First-principles data

compound & symmetry & system & lab value & functional & remark & computed band-gap energy [eV] \\
\hline
CdZn$_2$S$_2$Se & I-4m2, tetragonal & - & - & DFT-HSE06 & - & 2.43 \\
CaZnGa$_6$ & P4/mmm, tetragonal & - & - & DFT-HSE06 & - & 0.00 \\
Hf$_2$SnSSe$_5$ & P3m1, trigonal & - & - & DSH & - & 1.28 \\
CdZnTe$_2$ & R3m, rhombohedral & [1-100], [0001] shear strain component = +2.25% & - & DD-r2SCANH & - & 1.75 \\
CsKRb2Li4Te4 & I4mm & - & - & DFT-HSE06 & - & 3.08 \\
Pd$_3$B & P6$_3$22, hexagonal & - & Pd3B (Pnma): band gap = 0 eV (metallic, no gap) & DFT-r2SCAN & - & 0.00 \\
SnSi$_7$C$_8$ & F-43m, cubic & - & - & DFT-r2SCAN & - & 1.74 \\
Sc$_2$SbBi & P6$_3$/mmc, hexagonal & at 1 GPa & - & DFT-HSE06 & - & 0.00 \\
Al3GaTe4 & Pm-3m & - & - & DFT-HSE06 & - & 0.00 \\
V4Co4SiGe3 & P-43m & at 8 GPa & - & GW (G₀W₀@PBEsol) & - & 1.03 \\
SiGe$_3$O$_8$ & C2, monoclinic & - & - & DFT-r2SCAN & - & 4.48 \\
GaAl$_4$P$_5$ & I-4m2, tetragonal & cell parameters taken from GaAl$_4$As$_5$ & - & mBJ & - & 2.58 \\
Bi$_2$O$_2$ClI & P4mm, tetragonal & - & Bi2O2ClI (alloy, P4/nmm): band gap = 1.86 eV (optical absorption edge) & HSE12s & - & 2.28 \\
AlClBr$_2$ & P1, triclinic & - & - & PBEsol+D3 & - & 3.97 \\
L21 TaCo$_2$Ga & - & (001) in-plane biaxial strain of -1.2% & - & WC & - & 0.00 \\
Cs2RbNbSe3Te & Cm & - & - & DD-r2SCANH & - & 3.55 \\
Pb4SiGe3 & R3m & - & - & HISS & - & 0.00 \\
In$_4$Ga$_3$AlP$_8$ & P-4m2, tetragonal & - & - & GW (G₀W₀@HSE06) & - & 2.17 \\
HP-Bi2O3 & P31c & - & Bi2O3 (P21/c): band gap = 2.8 eV (approximate) & DFT-HSE06 & - & 2.73 \\
Rh$_7$Co & Fm-3m, cubic & - & - & DFT-r2SCAN & not the ground state & 0.00 \\
Ni$_3$AuIn$_4$ & Im-3m, cubic & - & - & DFT-PBEsol & - & 0.00 \\
BaScLiSSe$_2$ & Cmcm, orthorhombic & (100) in-plane biaxial strain of -1% & - & DFT-r2SCAN & - & 1.54 \\
Ba2PdCuSb2 & P-6m2 & - & - & DFT (LDA) & - & 0.00 \\
MnAg$_2$ & P4/nmm, tetragonal & cell parameters taken from TiAg$_2$ & - & PBEsol+SOC & - & 0.00 \\
Rb4PI & R-3m & - & - & DFT-HSE06 & - & 0.33 \\
SrMg$_2$N$_2$ & P-3m1, trigonal & (0001) in-plane biaxial strain of +1% & - & r2SCAN0 & - & 3.99 \\
MgRuSi$_2$O$_6$ & C2/m, monoclinic & - & - & MVS & - & 1.59 \\
HfSSe & Pnma, orthorhombic & - & - & evGW@r2SCAN & - & 1.62 \\
Sr2RuGa & R3m & - & - & DFT-PBEsol & - & 0.00 \\
Ta$_2$FeZn$_3$ & R-3m, rhombohedral & - & - & DFT-PBEsol & not the ground state & 0.00 \\
Sc2SnSe & R-3m & on the lattice of Sc2GeSe & - & HSE12 & - & 0.00 \\
YCu$_3$Si$_2$ & Cmmm, orthorhombic & - & - & DFT-HSE06 & - & 0.00 \\